Computed values

Crystal  Symmetry  System  experiment  Method  Remark  Result
WTa5N3  Cm, #8  -1% (100) biaxial strain  -  DFT (PBE)  -  calculated bandgap 0.00 eV
Zn17Lu2  R-3m, #166  (0001) plane strained biaxially by +2.4%, remaining dimensions unchanged  -  DFT (PBEsol)  -  D(E) averaged from about 0.4 eV below to about 0.4 eV above E_F 0.240 states/eV per atom; E_strain 12.05 meV/atom; half-trace of the in-plane stress tensor (compression negative) 5.034 GPa
LiNbO3-type TaLiO3  -  -  band gap = 4.8 eV  HSE06@PBE  -  calculated bandgap 5.58 eV
Sn2FeNaO6  C2/c, #15  -  -  optB88-vdW  not the ground state; doubtful: it includes the strain energy of another functional's geometry  enthalpy of formation -1.59 eV per atom
Si6C5Ge  Cm, #8  under 8 GPa  -  DFT (PBE)  -  D(E) averaged from about 0.4 eV below to about 0.4 eV above E_F 0.088 states/eV per atom
Ga2SeS  P63mc, #186  uniaxially strained by -2% along [1-100]  unstrained Ga2SeS (alloy, P63/mmc): electronic permittivity = 6.21 (single-oscillator fit of optical refractive index)  PBE+D3(BJ)  -  lowest zone-centre optic mode frequency (negative when imaginary) 20.08 cm^-1; average ε_∞ 7.167; long-wavelength refractive index n_∞ averaged over polarisation directions 2.677
GaAl6SbAs6  Cm  -  -  r2SCAN meta-GGA  -  mean distance d_avg of the 4 nearest atoms from the Sb site 2.623 Å
α-NaMnO2  C2/m  -  a = 5.663, b = 2.86, c = 5.804 Å (X-ray powder diffraction, on the paper's own axes); NaMnO2 (β, Pmmn): density = 4.2 g/cm³  r2SCAN meta-GGA  not the ground state  ρ 4.242 g cm⁻³; mean nearest-neighbour (NN) spacing 2.033 Å; unit-cell parameter a 5.672 Å; cell parameter along the b axis 2.866 Å; cell parameter along the c axis 5.767 Å; conventional unit cell angle β 113.3 deg
GaAlCs2S4  C2, #5  (001) plane strained biaxially by +2.4%, remaining dimensions unchanged  -  rev-vdW-DF2  -  CBM effective mass 0.36 m_e
KC  F-43m, #216  -  -  DFT-LDA  -  D(E) averaged from about 0.2 eV below to about 0.2 eV above E_F 3.257 states/eV per atom; avg. Fermi velocity v_F 0.957 10⁵ m/s; energy relative to the I41/acd phase 2865 meV/atom
HgCdTe2  P3m1, #156  -  -  PET-MAD-S 1.6 (machine-learned potential)  -  cell volume per atom 35.4 Å³ per atom
Ga2In4P3As3  Cm, #8  -1.5% (001) biaxial strain  -  DFT (PBEsol)  -  unit-cell parameter a 17.77 Å; cell parameter along the b axis 4.065 Å; cell parameter along the c axis 8.306 Å; ρ 5.206 g cm⁻³; mean nearest-neighbour (NN) spacing 2.478 Å; distance from indium to the closest atom in its first coordination shell 2.515 Å
Sn6CuPd5  P-3m1, #164  -  -  PET-OMat-S (machine-learned potential)  without LO-TO splitting  ω_max(Γ) 200 cm^-1
AlInSb2  R3m, #160  -  -  PET-OMat-S+D3(BJ) (machine-learned potential)  -  modulus of rigidity (Hill average) 20.01 GPa; Hill-averaged Young's modulus 52.24 GPa; energy relative to the P3m1 phase -0.37 meV/atom; Voigt-Reuss-Hill Poisson ratio ν_VRH 0.305; calculated Vickers hardness (empirical relation) 3.022 GPa; longitudinal wave speed c_L in a polycrystal 3.778 km/s
SnCuO2  P4mm, #99  -  -  DFT-LDA  doubtful: it relaxed to a cell whose proportions differ from the given one's by over 8%  cell volume per atom 13.6 Å³ per atom
SnGeSb4Se8  -  isolated sheet  -  DFT (PBEsol)  doubtful  work function 5.61 eV